Compound & Space group & System & Theory & Remark & Result & measured \\
\hline
W$_5$Al intermetallic & P4/mmm & - & PBEsol & without LO-TO splitting & highest zone-center phonon frequency 314 cm⁻¹ & - \\
Li$_3$PTeSe$_3$ & Cm & - & HSE06 & - & computed smallest direct gap 2.599 eV & - \\
LiKSO$_4$ & I$\bar{4}$ & - & r²SCAN+D4 & - & computed smallest direct gap 6.136 eV & - \\
cubic stannous telluride & - & - & LDA & - & shear modulus (Hill average) 33.57 GPa; Young's modulus (Hill average) 82.55 GPa; elastic constant C11 149.3 GPa; elastic constant C12 1.63 GPa; elastic constant C44 18.55 GPa; Poisson's ratio (Hill average) 0.229 & shear modulus = 19.7 GPa (ultrasonic pulse echo), Young's modulus = 51.2 GPa (ultrasonic pulse echo), C11 = 112.5 GPa (298 K), C12 = 7.5 GPa (298 K), C44 = 9.7 GPa (rock salt, 293 K), Poisson's ratio = 0.267 (isotropic average of measured elastic constants) \\
RuGa$_2$ intermetallic & Fddd & +1.5% isotropic strain within the (001) plane & WC & - & volume 14 Å³ per atom & - \\
Li$_3$PSe$_4$ (lithium tetraselenophosphate) & I$\bar{4}$2m & - & SevenNet-0 (machine-learned potential) & - & bulk modulus 23 GPa & - \\
NbMo2Cu & P4/mmm & - & HSE06 & without LO-TO splitting & highest zone-center phonon frequency 267 cm⁻¹ & - \\
Sc2Al3N5 & Imm2 & - & PBEsol & doubtful & mean electron effective mass 0.81 electron masses & - \\
thallium copper sulfide (TlCu$_3$S$_2$) & C2/m & - & r²SCAN+SOC & doubtful: it includes the strain energy of another functional's geometry & formation energy -0.3 eV per atom & formation enthalpy = -159.2 kJ/mol (298 K, EMF) \\
BTe & P-3m1 & - & mTASK & - & computed band gap 2.4 eV & - \\
CsLuTe2 & R-3m & - & WC & - & hole mass (harmonic mean over directions) 0.300 m_e & - \\
Al5P4As & I-4m2 & at 3 GPa & PBEsol+D3 & - & computed band gap 1.3 eV & - \\
ZrTiIr intermetallic & Imma & - & LDA & - & computed band gap 0.0 eV & - \\
IrRh$_7$ intermetallic & Fm$\bar{3}$m & - & PBEsol & - & volume 14 Å³ per atom & - \\
ScIn$_2$Te$_2$S$_2$ & Cm & - & PET-OMat-S (machine-learned potential) & - & bulk modulus 23 GPa & - \\
Ni$_2$GaAl intermetallic & Fm$\bar{3}$m & - & SCAN & - & computed band gap 0.0 eV & - \\
InAl$_5$N$_4$As$_2$ & R3 & +2.4% (0001) biaxial strain, out-of-plane dimension fixed & HSE06 & - & computed band gap 1.4 eV & - \\
Cs$_2$CaI$_3$Cl & Immm & - & r2SCAN & - & volume 47 Å³ per atom & - \\
Y$_3$Au$_2$In intermetallic & P4/mmm & - & r2SCAN & - & formation energy -0.8 eV per atom & - \\
SnGe$_4$C & I$\bar{4}$m2 & at 3 GPa & PET-OMat-S (machine-learned potential) & - & lowest optical phonon at the zone centre (negative if imaginary) 50.19 cm⁻¹ & - \\
Hf$_2$VS$_3$Te$_3$ & P3m1 & same cell size and shape as Hf$_2$NbS$_3$Te$_3$ & LDA & - & net magnetic moment 0.1 μB per atom & - \\
NbS (niobium(II) sulfide) & P$\bar{6}$m2 & -2% isotropic strain within the (10$\bar{1}$0) plane & rev-vdW-DF2 & - & computed band gap 0.0 eV & - \\
scandium zinc indium silicide (Sc$_3$ZnIn$_3$Si$_2$) & P$\bar{6}$2m & - & r2SCAN & - & resistivity from phonons at 300 K (in the basal plane) 55.95 μΩ cm; resistivity from phonons at 300 K (along c) 67.71 μΩ cm; electron-phonon coupling constant λ 0.540; electrons' mean free path at 300 K 3.687 nm & - \\
BiInSb$_2$S$_6$ & Cm & at 8 GPa & r²SCAN+D3(BJ) & - & volume 21 Å³ per atom & - \\
strontium palladium antimonide (SrPdSb) & P6$_3$/mmc & - & PBEsol+SOC & doubtful: it includes the strain energy of another functional's geometry & formation energy -0.9 eV per atom & - \\
MgPb$_4$Te$_3$SSe & Cm & - & HSE06 & - & computed band gap 1.0 eV & - \\
Sc2GeSb & R-3m & - & MACE-MPA-0 (machine-learned potential) & - & shear modulus (Hill average) 17.19 GPa; Young's modulus (Hill average) 47.31 GPa; elastic constant C11 84.21 GPa; elastic constant C12 43.74 GPa; elastic constant C13 59.77 GPa; elastic constant C33 83.61 GPa & - \\
PtNi2Zn & I-4m2 & - & HSE06 & - & net magnetic moment 0.4 μB per atom & - \\
HgNi intermetallic & Pm$\bar{3}$m & same cell size and shape as AuNi & PBEsol & - & density of states within about 0.2 eV of the Fermi level 0.546 states/eV per atom; mean Fermi velocity 6.031 10⁵ m/s; largest spin moment on one atom 0.000 μB & - \\
Ruddlesden-Popper Ba$_2$ZrO$_4$ & - & - & r²SCAN+D3(BJ) & - & lowest optical phonon at the zone centre (negative if imaginary) 85.16 cm⁻¹; mean electronic relative permittivity 4.161; long-wavelength refractive index (mean over directions) 2.040; birefringence (extraordinary less ordinary index) 0.034 & - \\
Mn$_2$IrIn intermetallic & F$\bar{4}$3m & - & PBEsol & not the ground state & net magnetic moment 1.8 μB per atom & - \\
BAl6Sb3As4 & C2/m & - & PBEsol & - & formation energy 0.1 eV per atom & - \\